First-principles data

According to PET-OMAD-S (machine-learned potential), SnGe5Si2 (R3m, #160) has a cell volume per atom of 23 Å3/atom.
Measurements on AlTaO4 (C2/m) find a volume of 11.73 Å³/atom (diffraction). At the DFT (PBE) level, AlTaO4 (P-4m2) shows a cell volume per atom of 10 Å3/atom.
At the DFT (PBE) level, Ni3Sn3Bi (Cm) shows a cell volume per atom of 19 Å3/atom.
At the DFT (PBE) level, AlGa5N6 (P31m) shows a cell volume per atom of 12 Å3/atom.